formula  symmetry  functional  density of states N(E) averaged over approximately EF ± 0.4 eV [states/eV per atom]  largest atomic spin magnetic moment [μ_B]  experimental value
tetragonal Mn3N2  #139  PBEsol  0.640  2.447  ordered moment 3.4 μB (for Mn, 11 K, neutron powder diffraction)